When BiSe in I4/mmm, No. 139 is calculated with r2SCAN+rVV10, the theoretical Eg is 0.00 eV.

In experiments on PbBa2O4 (I4/mmm), the band gap is 1.7 eV (tetragonal, powder). When Ruddlesden-Popper PbBa2O4 in I4/mmm, No. 139 is calculated with DD-RSH-CAM with spin-orbit coupling, the theoretical Eg is 3.49 eV.

When AlNaCs2Sb2 in Ibam, No. 72 is calculated with r2SCAN meta-GGA, the theoretical Eg is 1.51 eV.

As measured, ScCuS2 (P3m1) has a band gap of 2.05 eV (powder, diffuse reflection spectroscopy). When ScCuS2 in P3m1, No. 156 is calculated with HSE06 hybrid DFT, the theoretical Eg is 1.86 eV.

When TeSeO4 in Ima2 is calculated with G0W0 with spin-orbit coupling, the theoretical Eg is 4.61 eV.

When Ba2SrCl6 in I4/mmm is calculated with HSE06 hybrid DFT, the theoretical Eg is 6.66 eV.

When AlZnCu in P-62m, No. 189 is calculated with DFT (PBE), the theoretical Eg is 0.00 eV.

We ran r2SCAN meta-GGA on orthorhombic perovskite HfCaS3 and found that its theoretical Eg is 1.83 eV.

We ran G0W0 with spin-orbit coupling on β-CsSiH3 and found that its theoretical Eg is 3.79 eV.

We ran HSE06 hybrid DFT on LuNaS2 in R-3m, No. 166 and found that its theoretical Eg is 3.30 eV.

We ran r2SCAN meta-GGA on InPtCa2 in Fm-3m, No. 225 and found that its theoretical Eg is 0.00 eV.

Experiment gives GaAs (cubic, F-43m) a band gap of 1.42 eV (direct). We ran r2SCAN+D4 on GaAs in P6_222, No. 180 and found that its theoretical Eg is 0.00 eV.